Computed values

* 2H-WSe2 (P6_3/mmc, No. 194), +3.6% shear strain between [11-20] and [1-100]: HSE06+D3 theoretical bandgap 1.5 eV; vs measured: unstrained WSe2 (2H, P63/mmc): band gap = 1.2 eV (bulk, indirect)
* Li2TeIBr5 (Cm, No. 8), +2% uniaxial strain along [100]: HSE06+D3 a-axis lattice constant 7.025 Å, lattice constant b 11.78 Å, lattice parameter c 6.580 Å, calculated density 4.080 g/cm3, nearest-neighbor distance averaged over all atoms 2.673 Å, smallest first-neighbour distance of iodine 2.848 Å
* CdSn3Te4 (P4/mmm, No. 123): DFT (PBEsol) bulk modulus B_0 49 GPa
* CsAlTe2 (C2, No. 5): DFT (r2SCAN) (remark: doubtful) electron band mass 0.68 m_e
* HfTi3CN3 (Pm-3m): DFT (r2SCAN) formation energy from the elements -1.7 eV/atom
* rock-salt PbS: r²SCAN+rVV10 (remark: without LO-TO splitting) highest phonon wavenumber at q = 0 (without LO–TO splitting) 62 cm^-1; vs measured: highest zone-centre phonon = 65.04 cm⁻¹ (300 K, zone-centre TO phonon)
* ordered InAs0.25P0.75 (Pm-3m, No. 221): DFT (PBEsol) formation energy from the elements 0.0 eV/atom
* Na2HgSiS4 (I-42m, No. 121), on the lattice of Na2HgSiSe4: DFT (r2SCAN) lowest ω_opt(Γ) (< 0 if imaginary) 45.22 cm^-1
* Sc2TiInN (P4/mmm, No. 123): DFT (PBEsol) volume 16 Å³/atom
* ordered HgSe0.75S0.25 (Amm2, No. 38), at 3 GPa: DFT (r2SCAN) a-axis lattice constant 4.335 Å, lattice constant b 10.35 Å, lattice parameter c 10.13 Å, calculated density 7.827 g/cm3, nearest-neighbor distance averaged over all atoms 2.555 Å, smallest first-neighbour distance of sulfur 2.491 Å
* NiPtF6 (R-3), +1.5% biaxial strain in the (10-10) plane: B1WC magnetic moment 0.2 μB/atom; vs measured: unstrained NiPtF6 (LiSbF6 type, R-3): saturation moment per atom = 0.136 μB (4.2 K, magnetization vs 1/H)
* ordered Ga0.2Al0.8N (R3m, No. 160): PET-OMat-S (machine-learned potential) formation energy from the elements -1.3 eV/atom
* Al4NP2As (Pmm2, No. 25), -1% uniaxial strain along [001]: DFT (r2SCAN) (remark: doubtful) static relative permittivity 11
* NaHg2GaS4 (I-42m): DFT (PBEsol) (remark: doubtful) static relative permittivity 14
* MgBiO3 (R-3, No. 148): SevenNet-0 (machine-learned potential) volume 14 Å³/atom
* Cu2HfSe3 (C2/m, No. 12): DFT (PBEsol) transverse elastic wave velocity in the polycrystal 1.874 km/s, Debye temperature (elastic) 229.3 K
* In7P2As2Sb3 (R3m, No. 160), +1.2% uniaxial strain along [0001]: DFT (r2SCAN) volume 31 Å³/atom
* KGaSe2 (I-42d, No. 122): TASK electron band mass 0.70 m_e
* ZnPdCuSn (I-4m2, No. 119): MACE-MPA-0 (machine-learned potential) volume 16 Å³/atom
* LaRu2Cu2C (P4/mmm, No. 123): DFT (PBEsol) elastic constant C33 219.2 GPa, elastic constant C44 46.99 GPa, Poisson's ratio (Hill) 0.329, isotropic aggregate V_P 5.456 km/s, transverse elastic wave velocity in the polycrystal 2.756 km/s, Debye temperature (elastic) 373.7 K
* RuGa2 (P4/mmm, No. 123): hybrid DFT (HSE06) DOS near E_F (about ±0.4 eV) 0.289 states/eV per atom, Hill shear modulus 75.97 GPa, E_Hill 194.7 GPa, max. Γ phonon freq. (computed cell) 319.3 cm^-1, Poisson's ratio (Hill) 0.281, isotropic aggregate V_P 5.592 km/s
* CsPdO6Br (P312, No. 149): DFT (PBEsol) static relative permittivity 9
* FrLaS2 (P6_3/mmc, No. 194): DFT (r2SCAN) lowest ω_opt(Γ) (< 0 if imaginary) 33.93 cm^-1, relative permittivity ε_r (electronic contribution, averaged over directions) 4.539, static refractive index n(0) averaged over directions 2.131, n_e − n_o -0.118
* ZrCu3S4 (P-43m, No. 215): SOGGA volume 20 Å³/atom